{"formula": "MgPtAgGa", "sg": "F-43m", "case": "(110) surface, 6.7 Å film", "xc": "GGA-PBEsol", "surface energy [J/m²]": 1.0}
{"formula": "monoclinic Nb₂Zr₃N₅", "sg": "C2/m, No. 12", "case": "neutral point defect Nb_Zr (site 1 of 2), 30-atom cell", "xc": "r²SCAN", "density of states within about 0.4 eV of the Fermi level [states/eV per atom]": 0.301}
{"formula": "orthorhombic YGe₂NbO₆(010) surface", "sg": "Amm2, No. 38", "case": "6.2 Å film", "xc": "SevenNet-l3i5+D3(BJ) (machine-learned potential)", "surface energy [J/m²]": 0.7}
{"formula": "triclinic ordered Ga₃.₅Al₃.₅O₆F", "sg": "P-1, No. 2", "case": "middle pair", "xc": "SevenNet-l3i5 (machine-learned potential)", "interaction energy of the pair (negative for attraction) [eV]": -0.012}
{"formula": "orthorhombic Zn₂PdMg₅", "sg": "Fmmm, No. 69", "case": "point defect Co_Pd, 1 in 8", "xc": "GGA-PBEsol", "lattice constant a [Å]": 9.775, "lattice constant b [Å]": 9.869, "lattice constant c [Å]": 12.19, "mean distance from the doped site to its 10 nearest neighbours [Å]": 2.827, "change in volume per atom [%]": -0.315}
{"formula": "tetragonal ordered W₀.₅Mo₀.₅Pd₂(101) surface", "sg": "P4/mmm, No. 123", "case": "10.6 Å film", "xc": "r2SCAN-L", "computed band gap [eV]": 0.0}
{"formula": "L12 Co₃Ti", "xc": "EAM (force field)", "volume [Å³ per atom]": 13, "experiment": "volume = 11.38 Å³/atom (diffraction)"}
{"formula": "Sr2RhCuO6", "case": "(100) film, about 10 Å thick", "xc": "r²SCAN", "net moment [μB per atom]": 0.3}
{"formula": "orthorhombic Zn₁₁Ca₂Ba", "sg": "Immm, No. 71", "xc": "HSE", "volume [Å³ per atom]": 20}
{"formula": "orthorhombic Os₂LaB₂", "sg": "Fddd, No. 70", "case": "neutral point defect La_Os, 30-atom cell", "xc": "r²SCAN", "mean outward shift of the defect site's first shell of neighbours [Å]": 0.346, "largest shift of a host atom [Å]": 0.781}
{"formula": "SrSi2-type barium disilicide", "case": "point defect Nb_Si, 1 in 16", "xc": "GGA-PBEsol", "substitution energy [eV]": 2.3}
{"formula": "rhombohedral Ti₃CoCu₂S₈", "sg": "R-3m, No. 166", "case": "point defect Br_S (next to 1 Cu and 3 Ti), 1 in 16", "xc": "PBEsol+DMFT", "largest lasting moment of a d shell in the paramagnet [μB]": 1.698, "largest instantaneous moment of a d shell [μB]": 1.910}
{"formula": "cubic Fe₄TaHf", "sg": "F-43m, No. 216", "xc": "r²SCAN", "energy of formation [eV per atom]": -0.2}
{"formula": "orthorhombic ZnCaSrAs₂", "sg": "Cmc2₁, No. 36", "case": "point defect Si_As (6-fold site), 1 in 12", "xc": "GGA-PBEsol", "substitution energy [eV]": 2.0}
{"formula": "trigonal In₂AlB₃P₃Sb₃", "sg": "P31m, No. 157", "xc": "GGA-PBEsol", "volume [Å³ per atom]": 21}
{"formula": "Ca2AuCu", "sg": "P4/mmm", "case": "neutral Au vacancy, 32-atom cell", "xc": "GGA-PBEsol", "density of states within about 0.4 eV of the Fermi level [states/eV per atom]": 0.646}
{"formula": "orthorhombic TiGeO₄", "sg": "Cmmm, No. 65", "xc": "SevenNet-0+D3(BJ) (machine-learned potential)", "volume [Å³ per atom]": 10}
{"formula": "D022 NbAl3", "sg": "I4/mmm", "case": "Ta substituting for Al (site 2 of 2), 1 in 27", "xc": "HSE", "remark": "doubtful: it includes the strain energy of another functional's geometry", "substitution energy [eV]": 2.1}
{"formula": "monoclinic ordered AgInS₁.₅Te₀.₅", "sg": "C2, No. 5", "case": "point defect P_S (site 2 of 2), 1 in 12", "xc": "GGA-PBEsol", "remark": "doubtful: the moment doesn't fit the electron count, so bands are partly filled on this k-mesh", "net spin moment of the cell [μB]": 0.875, "largest spin moment on one atom [μB]": 0.188}
{"formula": "tetragonal Hf₂Ge", "sg": "I4/mcm, No. 140", "case": "point defect Be_Ge, 1 in 8", "xc": "HSE", "density of states within about 0.4 eV of the Fermi level [states/eV per atom]": 0.423}
{"formula": "Mg3SSe2", "sg": "Immm", "case": "(100) surface, 3.8 Å film", "xc": "r²SCAN", "surface energy [J/m²]": 0.6}
{"formula": "triclinic ordered Hf₀.₂₅Zr₀.₇₅SSe", "sg": "P1, No. 1", "case": "neutral point defect Vac_Se (site 4 of 4), 24-atom cell", "xc": "M11", "remark": "doubtful: the moment doesn't fit the electron count, so bands are partly filled on this k-mesh", "computed widest gap near the Fermi level [eV]": 1.018, "computed gap between filled and empty levels [eV]": 0.000, "net spin moment of the cell [μB]": 1.5, "largest spin moment on one atom [μB]": 0.267}
{"formula": "Hf2CrRh", "sg": "P4/mmm", "xc": "GGA-PBEsol", "elastic constant C12 [GPa]": 138.5, "elastic constant C13 [GPa]": 117.0, "elastic constant C33 [GPa]": 290.6, "elastic constant C44 [GPa]": 71.92, "largest spin moment on one atom [μB]": 1.026, "Poisson's ratio (Hill average)": 0.316}
{"formula": "antifluorite lithium oxide", "case": "point defect Fe_Li, 1 in 32", "xc": "r²SCAN", "lattice constant a [Å]": 4.601, "mean distance from the doped site to its 4 nearest neighbours [Å]": 2.100, "change in volume per atom [%]": 1.845}
{"formula": "tetragonal ordered Hf₀.₅Zr₀.₅Pt", "sg": "P4mm, No. 99", "xc": "r²SCAN", "density of states within about 0.4 eV of the Fermi level [states/eV per atom]": 0.782, "shear modulus (Hill average) [GPa]": 46.65, "Young's modulus (Hill average) [GPa]": 126.2, "elastic constant C11 [GPa]": 189.3, "elastic constant C12 [GPa]": 101.3, "elastic constant C13 [GPa]": 123.9}
{"formula": "NiAs-type AlAs", "sg": "P63/mmc", "case": "Te substituting for As, 1 in 18", "xc": "OFR2", "remark": "doubtful", "density of states within about 0.4 eV of the Fermi level [states/eV per atom]": 0.151}
{"formula": "rhombohedral ZnHf₂N(11-20) surface", "sg": "R-3m, No. 166", "case": "9.6 Å film", "xc": "DFT-LDA", "computed band gap [eV]": 0.0}
{"formula": "Nb2MoAlC2", "sg": "P3m1", "xc": "vdW-DF2", "density of states within about 0.4 eV of the Fermi level [states/eV per atom]": 0.495}
{"formula": "pucherite (BVO)", "xc": "r²SCAN", "volume [Å³ per atom]": 13, "experiment": "volume = 13.51 Å³/atom (diffraction)"}
{"formula": "Sc8C3O", "sg": "R-3m", "case": "neutral O vacancy, 48-atom cell", "xc": "r²SCAN", "mean outward shift of the defect site's first shell of neighbours [Å]": 0.081, "largest shift of a host atom [Å]": 0.081}
{"formula": "tetragonal PtY₂N₂", "sg": "I4/mmm, No. 139", "xc": "r²SCAN", "density of states within about 0.4 eV of the Fermi level [states/eV per atom]": 0.114}
{"formula": "monoclinic ordered Cd₀.₈Zn₀.₂Te", "sg": "Cm, No. 8", "xc": "PET-MAD-S 1.6 (machine-learned potential)", "shear modulus (Hill average) [GPa]": 14.31, "Young's modulus (Hill average) [GPa]": 38.28, "Poisson's ratio (Hill average)": 0.338, "longitudinal speed of sound in a polycrystal [km/s]": 3.209, "transverse speed of sound in a polycrystal [km/s]": 1.588, "elastic Debye temperature [K]": 164.2}